Simulation summary

SnGeSi8 in Cm / DFT-HSE06 / calculated band gap 0.5 eV
(110) GaSb surface, 4.3 Å film / DFT-PBEsol / calculated band gap 0.9 eV; vs observed: bulk GaSb (F-43m): band gap 0.68 eV (300 K)
L12 AuAg3 in Pm-3m, (111) surface, 4.7 Å film / DFT-PBEsol / calculated band gap 0.0 eV
α-PbO2-type GeO2 / PBE0@PBE / calculated band gap 4.4 eV; vs observed: GeO2 (rutile, P42/mnm): band gap 4.68 eV (10 K, optical absorption)
(100) LaTi2TaO8 surface in I-4m2, 10.6 Å film / PW91 / calculated band gap 2.7 eV
Sc3InAlN5 in Cm, (010) surface, 6.7 Å film / DFT-PBEsol / calculated band gap 1.6 eV
(010) TiSi surface in Cmmm, 12.3 Å film / DFT (LDA) / calculated band gap 0.0 eV; vs observed: bulk TiSi (Pnma): band gap 0 eV (metallic, no gap)
(11-20) InGaAlAs3 surface in P3m1, 8.2 Å film / HSE06@PBE / calculated band gap 1.8 eV
(110) SiTe2 surface in I-42d, 15.5 Å film / PBE0@PBE / calculated band gap 2.2 eV
Rb4SrMgZn2F12 in I4/mmm / HSE06@PBE / calculated band gap 7.2 eV
(010) NbMo surface in Cmmm, 18.2 Å film / DFT (LDA) / calculated band gap 0.0 eV
(100) IrCoSi2 surface in P21, 9.1 Å film / DFT-HSE06 / calculated band gap 0.0 eV